How well do first-principles methods describe monoclinic Mg4Zn7?

Density: calculated: r2SCAN 5.15 g/cm³ | lab: 4.8 g/cm³ (directly measured density)
Volume: calculated: r2SCAN 16.26 Å³/atom | lab: 17.24 Å³/atom (diffraction)